{"formula": "cubic Cr5VS8", "sg": "F-43m, #216", "xc": "DFT-r2SCAN", "ΔH_f [eV per atom]": -1.04}
{"formula": "monoclinic CuBr2", "sg": "C2/m, #12", "xc": "DFT-r2SCAN", "site magnetic moment (max.) [μ_B]": 0.48, "saturation magnetization [T]": 0.00, "FM stabilisation energy against the most favourable competing order [meV per magnetic atom]": -24, "experiment": "ordered moment 0.39 μB (for Cu, 1.8 K, neutron powder diffraction)"}
{"formula": "rhombohedral SnO", "sg": "R3c, #161", "xc": "DFT-HSE06", "calculated E_g (direct) [eV]": 2.45, "experiment": "SnO (P4/nmm): smallest direct gap 2.27 eV"}
{"formula": "cubic RuBeAl2", "sg": "Fm-3m, #225", "xc": "DFT-r2SCAN", "density [g cm⁻³]": 5.39, "cohesive energy per atom [eV per atom]": 4.62, "density of states at the Fermi level [per eV per atom]": 0.48}
{"formula": "rhombohedral VTcF6", "sg": "R-3, #148", "xc": "r²SCAN+U+rVV10", "density [g cm⁻³]": 4.31, "decomposition energy (negative if stable) [meV/atom]": -5}
{"formula": "tetragonal MnRhIrGe", "sg": "P4/nmm, #129", "xc": "DFT-r2SCAN", "remark": "the magnetic order is undecided", "magnetization M [μ_B/atom]": 1.25}
{"formula": "trigonal TlFe(SeO4)2", "sg": "P321, #150", "xc": "DFT-r2SCAN", "magnetization M [μ_B/atom]": 0.42}
{"formula": "tetragonal UAsS", "sg": "P4/nmm, #129", "xc": "DFT-PBEsol", "remark": "the magnetic order is undecided", "site magnetic moment (max.) [μ_B]": 1.87, "saturation magnetization [T]": 0.46, "absolute spin polarisation at the Fermi level [%]": 82, "FM stabilisation energy against the most favourable competing order [meV per magnetic atom]": 2, "experiment": "ordered moment 1.2 μB (ZrSiS type, for U), saturation moment per atom 0.39 μB (4.2 K, spontaneous moment from easy-axis magnetisation)"}
{"formula": "RbBF4", "sg": "I41/amd", "case": "gap: HSE06, wavelength: 280, thickness: 500", "xc": "r²SCAN with independent particles and HSE06's gap, at 280 nm", "index of refraction at λ = 280 nm (if hν is below the direct bandgap)": 1.38, "birefringence Δn at 280 nm for a photon energy below the direct gap": 0.000}
{"formula": "monoclinic Li2(N3)Cl", "sg": "P21/m, #11", "xc": "DFT-PBE", "density [g cm⁻³]": 1.39, "decomposition energy (negative if stable) [meV/atom]": 21, "cohesive energy per atom [eV per atom]": 4.11}
{"formula": "L12 ZrRh3", "sg": "Pm-3m", "xc": "DFT-PBE", "density [g cm⁻³]": 10.73, "decomposition energy (negative if stable) [meV/atom]": -150, "cohesive energy per atom [eV per atom]": 6.54, "density of states at the Fermi level [per eV per atom]": 0.92}
{"formula": "orthorhombic MnFeO2(OH)2", "sg": "Fdd2, #43", "case": "element: Fe", "xc": "PBEsol+U+V (U and V by linear response)", "largest magnetic moment on any atom calculated with PBEsol+U+V [μ_B]": 3.87}
{"formula": "Pd3AuSn2Sb6", "sg": "R-3", "xc": "DFT-r2SCAN", "V/N [Å^3/atom]": 23.7}
{"formula": "monoclinic CoMoI5", "sg": "C2/m, #12", "xc": "r²SCAN+U+rVV10", "V/N [Å^3/atom]": 34.3}
{"formula": "cubic Fe8Co7Cu", "sg": "Pm-3m, #221", "xc": "DFT-r2SCAN", "site magnetic moment (max.) [μ_B]": 3.07, "saturation magnetization [T]": 2.32, "absolute spin polarisation at the Fermi level [%]": 18, "FM stabilisation energy against the most favourable competing order [meV per magnetic atom]": 227}
{"formula": "tetragonal TbNi2Sb2", "sg": "I4/mmm, #139", "xc": "DFT-r2SCAN", "V/N [Å^3/atom]": 19.4}